Simulation summary

Crystal, Space group, measured, Functional, Result
Sc4Rh, I4/m, -, r2SCAN+rVV10, ratio of the second-largest to the largest principal plasma energy 0.59; flat-surface solar absorptance 45 %; luminous transmittance in daylight (10 nm film) 34 %; quasi-static Q_LSPR (−ε1/ε2) at 633 nm 0.22; R(633 nm) 52 %; reflectance contrast between polarisations at 633 nm 11 points
ZnGa2GeN4, I-42m, "ZnGa2GeN4 (alloy, P63mc): band gap = 3.02 eV", DD-r2SCANH with spin-orbit coupling, theoretical band gap 3.48 eV
MgFe4, I4/m, -, DFT (r2SCAN), crystallographic density Dx 6.28 g/cm3; decomposition energy ΔEd (compound minus competing phases) 152 meV per atom; cohesive energy of the solid 3.92 eV per atom; electronic DOS g(EF) 0.71 per eV per atom
Ho2TeSe2, Fddd, -, hybrid DFT (HSE06), average volume per atom 30.6 Å3/atom
LaHo3S6, P21/m, -, DFT (r2SCAN), "lattice contribution to the thermal conductivity at 300 K, maximized over direction (Boltzmann equation, r2SCAN functional) 4.31 W/m·K"
BeAl2S4, I-4, -, hybrid DFT (HSE06), theoretical band gap 3.93 eV
AgBi3S5, C2/m, "density = 6.8 g/cm³ (pavonite, synthetic)", r2SCAN+rVV10, crystallographic density Dx 6.76 g/cm3; decomposition energy ΔEd (compound minus competing phases) -2 meV per atom; cohesive energy of the solid 3.31 eV per atom
HoRhGe, Pnma, -, DFT (r2SCAN), "r2SCAN London penetration depth λL in the clean limit, including any SOC correction 76 nm; coherence length ξ of the defect-free superconductor from r2SCAN, with any correction for spin-orbit interaction 2033 nm; λep⟨(ħω)²⟩ in r²SCAN, including any correction for spin–orbit coupling 92 meV²; ωln 12.6 meV"